Within r²SCAN, YAg (Cmcm) is found to have a transport spin polarization (negative if minority spins dominate) of 0.00 %, a lowest intraband plasma frequency over all polarization directions of 3.41 eV, a maximum directional plasma frequency ωp,max of 3.72 eV, a ρ0λ of 14.9 10⁻¹⁶ Ω m², a product of bulk resistivity and mean free path along the most favourable axis of 13.5 10⁻¹⁶ Ω m² and a worst-axis ρλ product of 17.0 10⁻¹⁶ Ω m². Cu3GeS4(1 1 4) (I-42m) was studied in r2SCAN+rVV10, where its surface energy per unit area equals 0.75 J/m^2. Within r2SCAN0, CsAlO2 (Fd-3m) is found to have a mean atomic volume of 16.5 Å3/atom. As measured, it has a volume of 16.60 Å³/atom (diffraction). Zr6CI12 (R-3) (element: C) was studied in a learned potential, harmonic, on a structure that the potential relaxed and DFT didn't, where its minimum optical mode frequency at Γ from a machine-learning force field (MLFF, imaginary modes negative) equals 45 cm-1, its MLIP highest zone-center phonon frequency without the non-analytical correction equals 620 cm-1, its MLIP-predicted frequency of the softest cell-doubling mode (negative for an unstable mode) equals 28 cm-1, its largest imaginary phonon frequency from a machine-learning potential (given as negative, 0 if none) equals 0 cm-1, its highest phonon frequency from a machine-learned interatomic potential equals 622 cm-1 and its mean phonon frequency ⟨ω⟩ (MLIP) equals 143 cm-1. BiSb7O19 (Pc) was studied in r²SCAN, where its shear modulus G equals 82 GPa and its modulus of elasticity equals 204 GPa. Within r²SCAN, RbIrTaO6 (P4122) is found to have a density of 6.72 g cm⁻³, a formation energy with respect to competing phases of 18 meV atom⁻¹ and a cohesive energy (E_coh) of 5.55 eV atom⁻¹. Within r²SCAN, Zr8O15 (P1) is found to have a compression modulus of 138 GPa. beta-AgI (P63mc) was studied in PBEsol, with HSE06's band energies, where its percentage of n-type resistivity due to acoustic-phonon scattering, rounded to the nearest 5% equals 0.00 %, its momentum relaxation time τm of electrons equals 27 fs, its mobility of electrons along the most favourable axis, calculated with full matrix elements equals 230 cm2/V·s, its absolute value of the Seebeck coefficient S at n = 10¹⁸ cm⁻³ (n-type, same model) equals 310 μV K⁻¹, its DOS effective mass m*d of electrons with HSE06 band energies equals 0.21 m_0 and its relative contribution of acoustic modes to the resistivity of holes, to the nearest 5% equals 5 %. Within r²SCAN, TaMo (Imma) is found to have a compression modulus of 239 GPa. AgAl(AsO4)F(1 0 0) (Pnna) was studied in r2SCAN+rVV10 (remark: perhaps lowered by a distortion), where its surface energy per unit area equals 1.03 J/m^2. beta-FeP4(1 3 0) (ISPIN = 1) was studied in r²SCAN (remark: may be polar), where its surface energy per unit area equals 1.42 J/m^2. Mg2Ga4Al (I4/mmm) was studied in r²SCAN, where its density equals 4.50 g cm⁻³, its formation energy with respect to competing phases equals 19 meV atom⁻¹, its cohesive energy (E_coh) equals 2.73 eV atom⁻¹ and its density of states at the Fermi energy equals 0.24 per eV per atom. Be3Te5 (P42/nnm) was studied in r2SCAN+rVV10, where its shear modulus G equals 20.6 GPa and its modulus of elasticity equals 51.3 GPa. ScW2C3 (P63/mmc) was studied in PBEsol, where its formation energy per atom equals -0.38 eV atom⁻¹. NaN3 (Pnnm) was studied in r²SCAN, where its density equals 1.95 g cm⁻³, its formation energy with respect to competing phases equals 10 meV atom⁻¹ and its cohesive energy (E_coh) equals 3.98 eV atom⁻¹. As measured, NaN3 (F5_1, trigonal, R-3m) has a density of 1.846 g/cm³. PdGe2O6 (P42/mnm) was studied in HSE06, where its computed direct band gap equals 2.69 eV and its computed band gap in the presence of spin-orbit coupling equals 2.70 eV. Within r2SCAN+DMFT at 600 K with a fixed double counting, Ti2MnCo3Sb3 (Imm2) (double counting: fixed, bands: r2scan, kelvin: 600) is found to have a change in resistivity ρ on lowering the assumed scattering rate from Γ to Γ/10 of 10 %, a DMFT-calculated S²/ρ in the PM phase at 600 K of 2.7 μW/(cm K²) and an electronic contribution to the thermal conductivity of the paramagnetic phase at 600 K (DMFT) of 1.5 W/m-K. Within r²SCAN, WMoB8(10-12) (P-6m2) is found to have a surface energy per unit area of 3.33 J/m^2. BaFeSi4O10 (P4/ncc) was studied in r2SCAN+U, where its formation energy per atom equals -3.00 eV atom⁻¹. Within r²SCAN, Cu6WO12 (R-3) is found to have a formation energy per atom of -0.78 eV atom⁻¹. Within r²SCAN, BaAg2O2(1 0 0) (I41/amd) is found to have an ionisation energy of 4.10 eV. PbP (Fm-3m) was studied in G0W0 from r2SCAN, where its G0W0 electron lifetime at 2 eV equals 15.1 fs, its G0W0 electron inelastic mean free path at 2 eV equals 11.5 nm, its G0W0 electron inelastic mean free path at 5 eV equals 2.6 nm, its hot-hole lifetime at 2 eV (G0W0) equals 4.1 fs and its hot-hole inelastic mean free path λh at 2 eV from one-shot GW equals 4.3 nm. Cs2Se2S (Pmn21) was studied in r²SCAN, where its mean atomic volume equals 37.4 Å3/atom. Within evGW0, ScAsSe2S (P63/m) is found to have a computed bandgap of 2.02 eV. Within r²SCAN, Pt2TiO6 (Pnnm) is found to have a mean atomic volume of 10.7 Å3/atom. Within HSE06, Be7Al2SiB2O15 (R3m) is found to have a computed bandgap of 6.60 eV. Within rev-vdW-DF2, Rh3InBi2 (P63/mcm) is found to have a formation energy per atom of -0.09 eV atom⁻¹. Within HSE06, Al9Sb5Te6 (Pmm2) is found to have a computed bandgap of 0.91 eV. LiCoAs (P4/nmm) was studied in r²SCAN, where its largest atomic magnetic moment equals 0.84 Bohr magnetons, its magnetisation μ0M equals 0.00 T, its magnitude of the spin polarization at the Fermi level equals 0.00 % and its E(lowest non-FM order) − E(FM) equals -16 meV per magnetic atom. Sn3SbAs2 (I4/mmm) was studied in r2SCAN+rVV10, where its formation energy per atom equals -0.04 eV atom⁻¹. Within r²SCAN, B5CN4 (Immm) (spin-orbit: if heavy) is found to have an electron-phonon-coupling-weighted log-average phonon energy of 36.9 meV and an electron–phonon coupling constant times mean square phonon energy (r2SCAN, including any spin–orbit correction) of 1033 meV². Within r2SCAN+rVV10, As4S4 (C2/c) is found to have a formation energy per atom of -0.16 eV atom⁻¹. In the lab, it shows a formation enthalpy of -31 kJ/mol for AsS (β, 298.15 K).